Calculated properties

Compound, Symmetry, System, Functional, Remark, Result, lab value
ScVAs2Cl2, Pm, -, DFT-HSE06, -, theoretical E_g (direct) 1.082 eV, -
ordered In0.25Ga0.75Se, P3m1, "point defect P_{Se} (site 4 of 4), on 1 of 16 sublattice sites", LAK, "doubtful: the moment doesn't fit the electron count, so bands are partly filled on this k-mesh", total spin moment per cell 0.556 Bohr magnetons; largest single-site spin moment (m_max) 0.070 Bohr magnetons, -
HfSnS2Se2, P3m1, "point defect F_{S} (next to 3 Hf), on 1 of 8 sublattice sites", r2SCAN+rVV10, doubtful: it includes the strain energy of another functional's geometry, ΔE_sub -1.37 eV, -
Sn2GeSe6, P-31m, "sheet, 2 layers", DFT-PBE, -, E_vac − E_CBM 5.44 eV, -
ZrO2, P4_2/nmc, -, SevenNet-l3i5+D3(BJ) (machine-learned potential), -, enthalpy of formation -3.38 eV/atom, "ZrO2 (phase not stated): formation enthalpy = -1090 kJ/mol, or -3.78 eV/atom (298 K)"
ordered Hf0.5Zr0.5O2, Pc, "neutral point defect v_{O} (site 4 of 4), 24-atom supercell, elemental reference states", DFT (LDA), doubtful: it includes the strain energy of another functional's geometry, E_form 6.99 eV, -
PdNi, P-3m1, "(10-10) face, 9.2 Å thick film", DFT-PBEsol, -, mean density of states in a window of roughly ±0.2 eV centred on E_F 1.638 states/eV per atom; spin polarization around the Fermi energy -66.80 %; largest single-site spin moment (m_max) 0.792 Bohr magnetons, -
GaS, R-3m, -, PBE+D3(BJ), -, enthalpy of formation -0.72 eV/atom, GaS (P63/mmc): formation enthalpy = -210 kJ/mol (298 K)
Zr4Al2CN, P-3m1, "neutral point defect v_{N}, 32-atom supercell, elemental reference states", DFT-PBE, doubtful: it includes the strain energy of another functional's geometry, E_form 4.93 eV, -
CuPt-ordered GaP0.5As0.5, -, "(11-20) face, 3.9 Å thick film", DFT-PBE, -, surface energy per unit area 0.48 J m⁻², -
CoSb2Te4, R-3m, "sheet, 1-layer slab", rev-vdW-DF2, -, average nearest-neighbor distance ⟨d_NN⟩ 2.837 Å; thickness t measured between outermost atomic centres 10.49 Å; a-axis lattice constant 4.081 Å, -
B20 CoSi, -, "point defect Au_{Co}, on 1 of 16 sublattice sites", LAK, doubtful: it includes the strain energy of another functional's geometry, ΔE_sub 2.90 eV, -
Ni9Al2Ge, P-3m1, "(0001) face, 12.2 Å thick film", DFT-PBEsol, doubtful, mean density of states in a window of roughly ±0.2 eV centred on E_F 1.146 states/eV per atom; largest single-site spin moment (m_max) 0.001 Bohr magnetons; spin polarization around the Fermi energy -33.16 %, -
MoP2, C2/m, "(100) face, 3.7 Å thick film", DFT-PBEsol, -, surface energy per unit area 1.68 J m⁻², -
Co2B, I4/mcm, "(101) face, 4.8 Å thick film", MACE-MPA-0 (machine-learned potential), -, surface energy per unit area 2.71 J m⁻², -
RbAuO, I4/mmm, "(110) face, 7.0 Å thick film", MACE-MPA-0 (machine-learned potential), -, surface energy per unit area 0.19 J m⁻², -